DFT results

With r2SCAN+rVV10, we obtain for the (1 0 0) surface of NaGeVO5 (P21/c, monoclinic) an ionization potential of 8.03 eV.

As measured, Ta0.5Hf0.5N0.5O1.5 (alloy, P21/c) has a smallest direct gap of 2.66 eV (diffuse reflectance) and a band gap of 2.27 eV (diffuse reflectance). With hybrid DFT (HSE06), we obtain for HfTaO3N (P21, monoclinic) a computed minimum direct band gap of 4.27 eV, a computed electronic band gap Eg with SOC included of 4.18 eV, a ρ_calc of 10.49 g/cm3 and a decomposition energy (negative if stable) of 56 meV per atom.

Calculations on Os8Al4Ge3Si6 (Cc, monoclinic) with DFT (PBEsol) yield a bulk modulus K of 219 GPa.

Calculations on Ba3PbS4 (Pm-3m) with r2SCAN+rVV10 yield a mean effective mass m* of the heavier charge carrier of 0.31 m0.

With DFT (r2SCAN), we obtain for CsPrMgCd2S5 (P3m1, trigonal) an average volume per atom of 27.5 Å3/atom.

Calculations on the (3 2 1) surface of barium palladium phosphide Ba4PdP2 (I-42d, tetragonal) with r2SCAN+rVV10 yield a surface energy γ of 0.69 J/m2.

Calculations on the calcium gallium nitride CaGaN (P4/nmm, tetragonal) with r2SCAN, from the optical spectrum yield a plasma frequency of the Drude term of 4.22 eV.

Calculations on the palladium rhenium oxide PdRe2O8 (C2221, orthorhombic) with G0W0 with the Bethe-Salpeter equation (from r2SCAN) yield a computed optical bandgap at the G0W0/BSE level of 1.85 eV, a lowest G₀W₀-BSE excitation energy at Q = 0 of 1.85 eV and a computed excitonic binding energy entering the optical bandgap of 1.41 eV.